SevenNet-l3i5 (machine-learned potential) run on NbFe3 (Fm-3m, No. 225), using the NbW3 cell parameters finished: lowest zone-centre optic mode frequency (negative when imaginary) = -66.31 1/cm
r2SCAN run on ordered Cd0.625Hg0.375Te (Pm, No. 6), Pm chemical order, 33% hetero-pairs finished: volume = 35 Å^3/atom
MACE-MPA-0 (machine-learned potential) run on ScGa5N6 (Cm, No. 8) (remark: without LO-TO splitting) finished: maximum zone-center phonon frequency (no LO-TO splitting) = 669 1/cm
PBE+U run on Cs2FeP2O7 (Cc, No. 9) finished: calculated E_CBM − E_VBM over the mesh k-points only (may exceed the true E_g, taken as 0 if below 0.1 eV) = 3.77 eV
r2SCAN run on wurtzite InAs (P63mc) finished: volume = 28 Å^3/atom; vs experiment: InAs (F-43m): volume 27.79 Å³/atom (diffraction)
MACE-MPA-0 (machine-learned potential) run on titanium dioxide (P3121, No. 152), uniaxially strained by -1.5% along [0001] finished: volume = 20 Å^3/atom; vs experiment: unstrained TiO2 (P42/mnm): volume 10.40 Å³/atom (diffraction)
GLLB-SC run on perovskite barium stannate, -1.5% strain along [001], no Poisson relaxation (remark: doubtful) finished: hole eff. mass (directional harmonic avg.) = 1.269 m0
PBEsol run on CaGa2 (R-3m, No. 166) finished: density of states within about 0.2 eV of the Fermi energy = 0.501 states/eV per atom, mean magnitude of the group velocity on the Fermi surface = 6.777 10⁵ m/s, unscreened plasma energy averaged over polarisation directions = 5.726 eV, intraband plasma energy for polarisation parallel to the basal plane = 6.412 eV, intraband plasma energy for polarisation parallel to the c axis = 4.019 eV, direction-averaged ρλ = 12.84 10⁻¹⁶ Ω m²
HSE06@PBE run on CsCdI2Br (Pmmm, No. 47), uniaxially strained by -1.2% along [010] finished: calculated electronic band gap = 2.2 eV
GFN1-xTB (tight binding) run on ZrSnSi8C10 (R3m, No. 160) finished: average electron effective mass = 4.25 m0
PBEsol run on Cd3SeTe2 (Imm2), +3.6% shear strain between [010] and [100] finished: average electron effective mass = 0.05 m0
PET-OMat-S (machine-learned potential) run on MnCoPt2 (Pmmm), -1.2% uniaxial strain along [100] finished: energy relative to the unstrained structure = 2.681 meV per atom, applied uniaxial stress (σ > 0 for tension) = -5.757 GPa
GFN1-xTB (tight binding) run on CuAgCl2 (P-4m2) (remark: doubtful: it relaxed to a cell whose proportions differ from the given one's by over 8%) finished: lowest zone-centre optic mode frequency (negative when imaginary) = 59.02 1/cm
PBE run on zirconium germanate (P-421m, No. 113) (remark: without LO-TO splitting) finished: maximum zone-center phonon frequency (no LO-TO splitting) = 765 1/cm; vs experiment: ZrGeO4 (I41/a): highest zone-centre phonon 802 cm⁻¹ (powder, Raman spectroscopy)
PET-OMat-S (machine-learned potential) run on Si6Ge5Sn (P3m1, No. 156) finished: bulk modulus = 68 GPa
HSE06@PBE run on ordered Hf0.5Zr0.5S2 (P-4m2, No. 115) finished: calculated min. direct gap = 1.923 eV